Crystal & Space group & Case & Method & Remark & Atomic volume [Å³ per atom] & experiment \\
\hline
NiAuPd3Ga & P-6m2 & - & PET-OMat-S (machine-learned potential) & - & 15 & - \\
TaMoCo$_{3}$Ni$_{3}$ & Amm2 & - & DFT (r2SCAN) & - & 12 & - \\
Y$_{6}$AsBi$_{3}$Sb$_{2}$ & C2 & +1.5% axial strain in the [100] direction & DFT (r2SCAN) & - & 30 & - \\
PdCuZn$_{4}$ & C2/m & - & PET-OMAD-S (machine-learned potential) & - & 13 & - \\
CO$_{2}$ (carbon dioxide) & P4$_{2}$/mnm & - & MACE-MPA-0+D3(BJ) (machine-learned potential) & doubtful: it relaxed to a cell whose proportions differ from the given one's by over 8% & 17 & CO2 (Pa-3): volume = 14.82 Å³/atom (150 K, diffraction) \\
NiCu$_{6}$ & C2/m & - & hybrid DFT (HSE06) & - & 12 & - \\
CaMgCo$_{2}$Si$_{2}$ & P$\bar{3}$m1 & 6 GPa & DFT (r2SCAN) & - & 15 & - \\
Rb$_{2}$KNF$_{6}$ & Fm$\bar{3}$m & - & hybrid DFT (HSE06) & - & 16 & - \\